WMoS4 (P-3m1) / PET-MAD-S 1.6+D3(BJ) (machine-learned potential) / volume: 17.9 Å³/atom
Au4PbSnP4 (Amm2, no. 38) / MACE-MPA-0 (machine-learned potential) / volume: 21.4 Å³/atom
Cd4S2SeTe (Pmm2, no. 25), pressure: 3 GPa / rev-vdW-DF2 / volume: 22.9 Å³/atom
iridium (Im-3m, no. 229) / DFT (PBE) / volume: 15.1 Å³/atom; vs experiment: Ir (Fm-3m): volume 14.15 Å³/atom (diffraction)
Co4GeSi3 (P2_1, no. 4) / PET-OMat-S (machine-learned potential) / volume: 11.3 Å³/atom
CoNi3B2 (Fmm2, no. 42) / MACE-MPA-0 (machine-learned potential) / volume: 8.8 Å³/atom
NbVO4 (P-6m2, no. 187) / DFT-LDA / volume: 10.9 Å³/atom
rock-salt niobium(IV) carbide / SevenNet-0 (machine-learned potential) / volume: 11.4 Å³/atom; vs experiment: volume 11.16 Å³/atom (diffraction)
wurtzite carborundum, from an initial WZ structure / DFT (PBE) / volume: 10.5 Å³/atom; vs experiment: volume 10.34 Å³/atom (diffraction)
BaPO2I (Cmcm, no. 63) / DFT (PBEsol) / volume: 22.2 Å³/atom
Ga3AlO6 (R3, no. 146), +1.5% axial strain in the [0001] direction / GFN1-xTB (tight binding) / volume: 10.4 Å³/atom
cubic hafnium dioxide / DFT (PBEsol) / volume: 10.7 Å³/atom; vs experiment: volume 11.15 Å³/atom (diffraction)
C15 TiCo2 (Fd-3m) / PET-OMat-S (machine-learned potential) / volume: 12.2 Å³/atom; vs experiment: volume 12.55 Å³/atom (diffraction)
hexagonal YAlO3 (P63/mmc) / DFT (PBEsol) / volume: 11.8 Å³/atom; vs experiment: volume 12.34 Å³/atom (diffraction)
InGa5N6 (Cm, no. 8) / PET-MAD-S 1.6 (machine-learned potential) / volume: 12.0 Å³/atom
Sc6MgCdC2 (Fm-3m, no. 225) / MACE-MPA-0 (machine-learned potential) / volume: 19.0 Å³/atom
HfZrCN (P4/mmm) / AM05 / volume: 12.0 Å³/atom
SnS2 (Fd-3m) / r²SCAN+D3(BJ) / volume: 23.1 Å³/atom
Sn2FeNbO6 (Pmm2, no. 25), -0.8% axial strain in the [010] direction / rev-vdW-DF2 / volume: 13.8 Å³/atom
PtRh2Ni3Al6 (Pmm2), +3% biaxial strain in the (100) plane / DFT (PBEsol) / volume: 13.1 Å³/atom
trimolybdenum silicide (Fm-3m, no. 225) / r2SCAN meta-GGA / volume: 14.7 Å³/atom; vs experiment: Mo3Si (Pm-3n): volume 14.58 Å³/atom (diffraction)
InGa3AlSbAs4 (Cm) / MACE-MPA-0 (machine-learned potential) / volume: 26.0 Å³/atom
Cu2NiSn (Pm) / PET-OMat-S (machine-learned potential) / volume: 13.8 Å³/atom; vs experiment: Cu2NiSn (Fm-3m): volume 13.26 Å³/atom (diffraction)
AgCoZr2F11 (P-1, no. 2) / PBE+U / volume: 15.3 Å³/atom
W2MoO9 (Cmmm, no. 65), +1.2% equibiaxial strain in (001) / SevenNet-l3i5 (machine-learned potential) / volume: 16.0 Å³/atom
YNb (Pm-3m, no. 221) / DFT (PBE) / volume: 23.5 Å³/atom
Ga4PAs2Sb (Pm, no. 6) / DFT (PBEsol) / volume: 23.4 Å³/atom
ZrIr4Zn (F-43m) / DFT-LDA / volume: 15.9 Å³/atom
trilithium arsenide (P6_3/mmc, no. 194) / PBEsol+D3 / volume: 15.2 Å³/atom; vs experiment: volume 16.27 Å³/atom (diffraction)
Ge5Si (P3m1, no. 156), +1.5% equibiaxial strain in (11-20) / DFT (PBE) / volume: 23.9 Å³/atom
WReO6 (P4/mmm, no. 123) / PET-OMat-S (machine-learned potential) / volume: 14.0 Å³/atom
InAlO3 (P6_3/mmc, no. 194) / r2SCAN meta-GGA / volume: 10.9 Å³/atom